DFT results

Al2SeS, As substituting for Se in a sheet, 1 in 9 / DFT-LDA (remark: doubtful: it includes the strain energy of another functional's geometry) / energy of substitution 2.19 eV
2H-SnS2, Sb on the Sn site, -1.2% biaxial strain in the (0001) plane, 1/9 doping / r2SCAN+D3(BJ) (remark: doubtful: it includes the strain energy of another functional's geometry) / energy of substitution 1.33 eV
InSn, slab cut parallel to the (010) plane, ~10 Å slab cut parallel to {110} of the cubic parent structure, with Al occupying the outermost In sites / GGA-PBE (remark: doubtful) / electronic density of states near the Fermi level (within about 0.2 eV) 0.458 states/eV per atom
SbVSe4 [P2/m] / PBE+D3(BJ) / electronic density of states near the Fermi level (within about 0.2 eV) 0.598 states/eV per atom / degree of spin polarisation around E_F 42.64 % / maximum site-projected spin moment 0.791 μB
monoclinic HfO2 [P21/c], (010) surface, 5.2 Å film / HSE06@PBE / valence band maximum below the vacuum level 5.15 eV
Cd2SbPS6 [Cm, No. 8], two-dimensional (2D) nanosheet, 2-layer / PBE+D3 / effective mass of electrons 0.21 m_0
Zr3NbMoWN6 [Cm, No. 8] / r²SCAN / ρ 8.800 g cm⁻³ / ⟨d_NN⟩ 2.201 Å / lattice parameter along the a axis 15.50 Å / unit cell dimension b 3.094 Å / unit-cell parameter c 5.748 Å / β (conventional cell) 90.18 degrees
Cs2IrCl6 [Fm-3m], (111) surface, 5.8 Å film / GGA-PBE / theoretical band gap 0.00 eV
RhCo (11-20) [P-6m2, No. 187], 8.0-Å-thick slab / GGA-PBEsol / magnetic moment per atom 1.34 μ_B/atom
Pt2GeSi [Pmn21] / GGA-PBE / lattice parameter along the a axis 3.664 Å / unit cell dimension b 5.799 Å / unit-cell parameter c 6.071 Å / ρ 12.64 g cm⁻³ / ⟨d_NN⟩ 2.482 Å / separation of the closest pair of atoms 2.442 Å
SiGe [Cm, No. 8], In on the Si site (site 4 of 5), 1 out of 15 / PET-OMAD-S (machine-learned potential) / energy of substitution 0.84 eV
NbAs2 (010) [C2/m, No. 12], 5.1-Å-thick slab / GGA-PBEsol (remark: doubtful: it includes the strain energy of another functional's geometry) / E_surf 1.86 J m-2
Pd4GeSi [C2/m], (100) surface, 13.2 Å film / PET-OMAD-S (machine-learned potential) (remark: doubtful) / E_surf 1.15 J m-2
GaAlO3 (11-20) [R-3, No. 148], 4.9-Å-thick slab / PW91 / theoretical direct gap E_g,dir 2.063 eV [lab value: GaAlO3 (alloy, R-3c): band gap = 6.45 eV (film, XPS energy-loss onset)]
HgZn2Te3 (11-20) [P3m1, No. 156], 8.8-Å-thick slab / DFT-LDA (remark: doubtful: it includes the strain energy of another functional's geometry) / E_surf 0.33 J m-2
CdHgSSe (11-20) [R3m, No. 160], 6.3-Å-thick slab / HSEsol / EA 4.04 eV